Simulation summary

SnPbO2 (P4mm) by GGA-PBEsol (remark: doubtful: it includes the strain energy of another functional's geometry) => heat of formation -1.25 eV atom⁻¹
Sr2RuHfO6 (P4/mmm) by HSE => largest on-site spin moment 1.587 Bohr magnetons
tetragonal perovskite ZrSrO3, ε_[001] = -0.8%, uniaxial by GGA-PBE => V/N 14.2 Å^3/atom; vs experiment: unstrained ZrSrO3 (Pnma): volume = 13.79 Å³/atom (diffraction)
CdHgSTe (P3m1), -1.5% biaxial strain in the (0001) plane by GGA-PBE => strain energy per atom 3.143 meV atom⁻¹, average in-plane normal stress (+ tensile, − compressive) -1.062 GPa
La8Rh3Co2C12 (C2/m) by GGA-PBE => net magnetization 0.00 Bohr magnetons per atom
CuCa2AsO4 (P4/mmm) by MACE-MPA-0 (machine-learned potential) => bulk modulus B 99 GPa
ordered Ta0.8Nb0.2C (P-6m2) by PET-MAD-S 1.6 (machine-learned potential) => heat of formation -0.30 eV atom⁻¹
InPrGd (Pnma) by PBE+U => V/N 31.1 Å^3/atom
Ga2Ba (P4/nmm) by GGA-PBEsol => C33 37.67 GPa, C44 17.57 GPa
Ni2Ge3 (P-3m1) by PET-OMat-S (machine-learned potential) (remark: doubtful: it relaxed to a cell whose proportions differ from the given one's by over 8%; without LO-TO splitting) => highest Γ-point phonon frequency 221 1/cm
Mg3CdSeTe3 (P4/mmm) by GGA-PBEsol => heat of formation -0.73 eV atom⁻¹
hexagonal ZnTe (P63mc) by Stillinger-Weber (force field) => C44 18.48 GPa